DFT results

Calculations on NiMnTe2(10-10) surface in P-3m1, trigonal (7.0 Å thick) with WC yield a net magnetic moment μ of 0.9 Bohr magnetons per atom.
Calculations on alpha-cristobalite SiO2(001) surface (12.4 Å thick) with LDA yield an ionization potential of 8.4 eV. Measurements on SiO2 (amorphous) find an ionisation energy of 9.4 eV.
Calculations on HfZr3O4S2Te2 in P1 with LDA yield an average electron effective mass of 0.89 m_0.
Calculations on hcp Cu(0001) surface in P63/mmc, hexagonal (6.3 Å thick) with PW91 (remark: doubtful: it includes the strain energy of another functional's geometry) yield a surface energy per unit area of 1.5 J m-2. In experiments on Cu (Fm-3m), the mean surface energy is 1.7 J/m² (solid-vapor).
With HSE06, we obtain for MgGeO3(100) surface in C2/m, monoclinic (6.2 Å thick) a calculated smallest valence-to-conduction band gap at the same k-point of 5.429 eV. When bulk MgGeO3 (Pbca) is measured, the optical gap is 5.68 eV (polycrystal, 295 K, diffuse reflectance).
Calculations on Zn substituting for Ag (site 3 of 4) in AgAl in Pm (under +1.5% of biaxial strain in the (001) plane, 6.25% Zn) with WC (remark: doubtful: differences from other cells or methods may come from unequal k-meshes, smearings or other settings) yield a DOS near EF (about ±0.4 eV) of 0.334 states/eV per atom.
Calculations on the (010) surface of Sc2TiSiO7 in Cm (4.4 Å film) with PBEsol yield an electron affinity χ of 2.1 eV.
With PET-OMat-S (machine-learned potential), we obtain for In3NiPd in P3m1, trigonal a bulk modulus K of 89 GPa.
With PBE+D3(BJ), we obtain for ZnCdMg2O4 in R3m, rhombohedral an average electron effective mass of 0.23 m_0.
With PBEsol, we obtain for AgAuI2(11-20) surface in R3m, rhombohedral (6.8 Å thick) (remark: doubtful: the cells may differ in a second way, such as a distortion that only some of them made, so their differences needn't come from the stated change) a surface energy per unit area of 0.0 J m-2.
With PBE+D3(BJ), we obtain for Br substituting for Se (site 1 of 4) in TaNbS2Se2 in P3m1 (8.33% Br) (remark: doubtful) a DOS near EF (about ±0.4 eV) of 0.650 states/eV per atom.
With LDA, we obtain for GaNb2C in P63/mmc, hexagonal a DOS near EF (about ±0.2 eV) of 0.415 states/eV per atom.
Calculations on a neutral native Ga interstitial (Ga_i) in ordered GaTe0.5Se0.5 in P3m1, trigonal (48-atom host supercell, chemical potentials taken from the elemental phases) with optB88-vdW (remark: doubtful: it includes the strain energy of another functional's geometry) yield a formation enthalpy of 1.6 eV.
With LAK, we obtain for a neutral W-on-Ta antisite in TaWO4 in Cmmm (24-atom cell) a DOS near EF (about ±0.4 eV) of 0.277 states/eV per atom.
Calculations on a 2D sheet of BC15 (close dopant pair) with WC (remark: doubtful: it includes the strain energy of another functional's geometry) yield a pair binding energy (negative = bound) of 0.876 eV.
Calculations on MoNbN2 in P3m1, trigonal with r2SCAN yield a DOS near EF (about ±0.4 eV) of 0.311 states/eV per atom.